* TiMoCr2 (Fm-3m): DFT (PBE) bulk modulus B0 209 GPa
* NiO2, nanosheet: DFT (PBEsol) EA 6.77 eV
* wurtzite CdS (P63mc): HSE06@PBE calculated band gap Eg 2.08 eV [measured: band gap = 2.41 eV (wurtzite, direct)]
* Ga3AlN4 (P3m1), +1% biaxial strain in the (0001) plane, other dimensions held: HSE06@PBE calculated lowest direct band-gap energy E_dir 3.710 eV [measured: Ga3AlN4 (alloy, P63mc): band gap = 3.95 eV (film, 106 nm, 300 K, spectroscopic ellipsometry)]